First-principles data

| crystal | space group | case | method | remark | result | experimental value |
|---|---|---|---|---|---|---|
| CaZn2Sb2 | P-3m1 | - | GGA-PBEsol | - | mean atomic volume 25 A^3/atom | volume 25.50 Å³/atom (diffraction) |
| ScAlN2 | P4/mmm | -0.5% uniaxial strain along [110] | GGA-PBE | - | mean atomic volume 10 A^3/atom | - |
| BaPd2P2 | I4/mmm | - | LDA | without LO-TO splitting | highest-frequency Γ mode without LO–TO splitting 276 cm-1 | - |
| LaIn3 | #221 | - | GGA-PBE | doubtful | electronic density of states near the Fermi level (within about 0.2 eV) 0.559 states/eV per atom; average v_F 4.816 10⁵ m/s | - |
| rock-salt SrSe | - | +3% biaxial strain in the (001) plane | GGA-PBEsol | - | theoretical density 4.403 g/cm^3; ⟨d_NN⟩ 3.077 Å; smallest first-neighbour distance of strontium 3.077 Å; maximum distance from Sr to its first-shell neighbors 3.195 Å; strain perpendicular to the (001) plane -0.802 % | unstrained SrSe (Fm-3m): density 4.54 g/cm³ |
| BaSrPd4As4 | #65 | - | GGA-PBEsol | - | mean interatomic distance between barium and its 16 nearest neighbouring atoms 3.392 Å | - |
| Ga3Sb2As | #119 | - | PET-OMAD-S (machine-learned potential) | without LO-TO splitting | highest-frequency Γ mode without LO–TO splitting 235 cm-1 | - |
| D022 TiAl3 | - | - | GGA-PBE | - | electronic density of states near the Fermi level (within about 0.2 eV) 0.440 states/eV per atom; average v_F 4.593 10⁵ m/s | - |
| half-Heusler NaZnAs | - | - | HSE06+D3(BJ) | - | calculated E_g^dir 0.703 eV | - |
| Sc2InN3 | #139 | +1.5% biaxial strain in the (001) plane | r2SCAN+rVV10 | - | CBM effective mass 0.35 m0 | - |
| MgZnO2 | #156 | - | GGA-PBEsol | - | mean atomic volume 12 A^3/atom | - |
| NiAs-type ZrTe | P63/mmc | - | GGA-PBEsol | doubtful | average v_F 3.262 10⁵ m/s; directionally averaged bare plasma frequency 2.688 eV; Drude plasma frequency for light polarized along c 2.762 eV | - |
| TiNbCo6 | #187 | - | r²SCAN | - | mean atomic volume 11 A^3/atom | - |
| B2AsBi | #115 | - | PET-MAD-S 1.6 (machine-learned potential) | - | E_f 0.4 eV/atom | - |
| ZnAl2O4 spinel | Fd-3m | at 3 GPa | HSE06@PBE | - | calculated E_g^dir 6.081 eV | - |
| hexagonal Li3Sb | - | - | GGA-PBEsol | - | CBM effective mass 0.27 m0 | - |
| Zn2SeTe | #115 | +3% uniaxial strain along [001] | PET-MAD-S 1.6 (machine-learned potential) | - | mean atomic volume 26 A^3/atom | - |
| rock-salt SrS | - | - | PET-OMat-S (machine-learned potential) | - | mean atomic volume 28 A^3/atom | volume 27.26 Å³/atom (diffraction) |
| rutile SnO2 | - | - | GGA-PBEsol | - | elastic constant C33 406.2 GPa; elastic constant C44 89.63 GPa; Poisson's ratio (Voigt–Reuss–Hill average) 0.301 | C33 449.6 GPa (cassiterite (rutile structure), 298 K), C44 103.1 GPa (cassiterite (rutile structure), 298 K), Poisson's ratio 0.294 (rutile, 298 K, Hill average from single-crystal constants, ultrasonic pulse) |
| BaSrMo2O8 | #82 | - | GGA-PBEsol | - | theoretical density 4.902 g/cm^3; ⟨d_NN⟩ 1.920 Å; unit-cell edge length a 5.489 Å; lattice constant c 12.25 Å; mean interatomic distance between barium and its 8 nearest neighbouring atoms 2.695 Å; mean interatomic distance between strontium and its 8 nearest neighbouring atoms 2.623 Å | - |
| GaIn2As2Sb | #119 | - | PET-OMat-S (machine-learned potential) | - | E_f -0.2 eV/atom | - |
| NaCl-type KBr | - | - | GGA-PBEsol | - | mean atomic volume 35 A^3/atom | volume 35.69 Å³/atom (diffraction) |
| carobbiite (KF) | - | - | PBEsol+D3 | doubtful | m_h* (harmonic average over directions) 2.622 m0 | - |
| W2Ta | #164 | - | r²SCAN | - | mean atomic volume 16 A^3/atom | - |